{"formula": "TiCrMnAl", "sg": "#216", "xc": "DFT (PBEsol)", "formation energy from the elements [eV/atom]": -0.15}
{"formula": "HfZrNi2Au", "sg": "Cmmm", "xc": "DFT (PBEsol)", "formation energy from the elements [eV/atom]": -0.61}
{"formula": "ordered TiS₁.₅Te₀.₂₅Se₀.₂₅", "sg": "#8", "xc": "MACE-MPA-0 (machine-learned potential)", "remark": "doubtful: it includes the strain energy of another functional's geometry", "formation energy from the elements [eV/atom]": -1.19}
{"formula": "Zr5NbB3C2", "sg": "C2/m", "xc": "hybrid DFT (HSE06)", "formation energy from the elements [eV/atom]": -0.71}
{"formula": "B₅PAs₂Sb₂", "sg": "#44", "xc": "PET-OMat-S (machine-learned potential)", "formation energy from the elements [eV/atom]": 0.16}
{"formula": "V2O3", "sg": "C2/m", "xc": "hybrid DFT (HSE06)", "remark": "doubtful: it includes the strain energy of another functional's geometry", "formation energy from the elements [eV/atom]": -2.30, "experiment": "V2O3 (R-3c): formation enthalpy -1219 kJ/mol, or -2.526 eV/atom (298 K, Kubaschewski thermochemical tables)"}
{"formula": "Cs₂MgCl₄", "sg": "#139", "xc": "hybrid DFT (HSE06)", "formation energy from the elements [eV/atom]": -2.10}
{"formula": "Ca₂Pd₂TeSeO₁₂", "sg": "#5", "xc": "SevenNet-l3i5 (machine-learned potential)", "formation energy from the elements [eV/atom]": -1.23}